WC predicts that monoclinic PbSiS₂Se₂ (space group C2, no. 5) has an effective mass of electrons of 0.52 m_e. DFT (PBEsol) predicts that tetragonal TiWCN (space group I4₁md, no. 109) has an elastic tensor component C33 of 579.2 GPa, an elastic tensor component C44 of 118.7 GPa, a ν_VRH of 0.273, a longitudinal sound speed in the polycrystalline material of 7.190 km s⁻¹, a polycrystalline transverse sound velocity of 4.018 km s⁻¹ and a Debye temperature ΘD from the average sound velocity of 621.8 K. DFT-LDA gives orthorhombic TaV₂Pd₂ (space group Fmmm, no. 69) a near-Fermi-level density of states (DOS, window half-width ≈ 0.4 eV) of 0.985 states/eV per atom. DFT (PBEsol) gives rhombohedral TiV₂MoSe₆ (space group R3, no. 146) (remark: doubtful) an average volume per atom of 19 Å3/atom. MACE-MPA-0 (machine-learned potential) predicts that orthorhombic TiCrMo (space group Imma, no. 74) has a G_VRH of 54.15 GPa, an E_Hill of 147.6 GPa, a maximum zone-centre phonon frequency ω_max of the modelled cell of 280.0 cm-1, an energy relative to the composition-weighted average of TiCr₂ and TiMo₂ in their Fd3̄m forms of 45.83 meV per atom, a ν_VRH of 0.363 and a longitudinal sound speed in the polycrystalline material of 5.916 km s⁻¹. DFT (PBEsol) gives tetragonal Mg₆AuZn (space group I4/mmm, no. 139) a lowest zone-center optical phonon frequency (negative if imaginary) of 50.59 cm-1, an ab-plane electron-phonon resistivity at 300 K of 7.305 μΩ·cm, a phonon-limited electrical resistivity ρc at 300 K of 7.573 μΩ·cm, a λ of 0.396 and a 300 K electron mean free path of 13.62 nm. PET-OMAD-S (machine-learned potential) gives InAl3As2Sb2 (space group R3m) (-1.5% biaxial strain in the (0001) plane) a lowest zone-center optical phonon frequency (negative if imaginary) of 38.04 cm-1. PBEsol+DMFT gives rhombohedral SnVS₄ (space group R3m, no. 160) a theoretical Eg of 0.0 eV. HSE06 hybrid DFT predicts that rhombohedral CdBe₃STe₃ (space group R3m, no. 160) (remark: doubtful) has an effective mass of electrons of 0.28 m_e. DFT-LDA gives CdAs2 (space group I4122) (remark: without LO-TO splitting) a top zone-centre optical mode of 258 cm-1. r2SCAN+rVV10+SOC predicts that monoclinic CdGe₂Cl₆ (space group C2/m, no. 12) has a formation energy from the elements of -1.1 eV atom⁻¹. DFT-LDA predicts that orthorhombic Ti₂NbCo₆Ga₃ (space group Immm, no. 71) (remark: doubtful: it includes the strain energy of another functional's geometry) has a formation energy from the elements of -0.5 eV atom⁻¹. EAM (force field) gives FeNi3Al4 (space group P4/mmm) (+1.2% biaxial strain in the (100) plane) (remark: without LO-TO splitting) a top zone-centre optical mode of 277 cm-1. r2SCAN meta-GGA gives trigonal SrLaCu₂Sb₂ (space group P3̄m1, no. 164) an a-axis length of 4.446 angstrom, a c of 8.936 angstrom, a mass density of 6.483 g/cm3 and a mean nearest-neighbour distance of 2.828 angstrom. HSE06 hybrid DFT gives monoclinic digallium trisulfide (space group Cm, no. 8) a mean S–neighbor distance (2 nearest neighbors) of 2.281 angstrom. HSE12s predicts that SrAgCuSi2 (space group F222) has an average volume per atom of 19 Å3/atom. HSE06 hybrid DFT gives orthorhombic CdZn₄Se₄Te (space group Imm2, no. 44) a theoretical Eg of 1.6 eV. r2SCAN meta-GGA gives CuCd2GaS4 (space group I-4) (remark: without LO-TO splitting) a top zone-centre optical mode of 344 cm-1. In the lab, Al0.5In0.5N (alloy, wurtzite, P63mc) shows an optical gap of 2.56 eV (film, sputtered on sapphire, degenerate n-type 10^20-10^21 cm-3, Burstein-Moss shifted). HSE06 hybrid DFT gives rhombohedral InAlN₂ (space group R3m, no. 160) (+1.5% biaxial strain parallel to (101̄0)) a theoretical direct band gap of 1.740 eV. DFT (PBEsol) gives V6AlSb (space group Pm-3) a theoretical Eg of 0.0 eV. HSE06 hybrid DFT gives Ag8SF6 (space group R-3) (+1% biaxial strain in the (10-10) plane) a theoretical direct band gap of 1.298 eV. Experiment gives PdSe2 (orthorhombic puckered pentagonal layered, Pbca) at ambient pressure a highest zone-centre phonon of 271.5 cm⁻¹ (300 K, Raman). vdW-DF-C09 gives 1T-PdSe2 (space group P-3m1) (at 4 GPa) (remark: without LO-TO splitting) a top zone-centre optical mode of 233 cm-1. r2SCAN meta-GGA predicts that WPdNi4 (space group F-43m) has a λ of 0.181 and a 300 K electron mean free path of 6.053 nm. r2SCAN+SOC predicts that tetragonal LaHfGe (space group P4/nmm, no. 129) has an average volume per atom of 25 Å3/atom.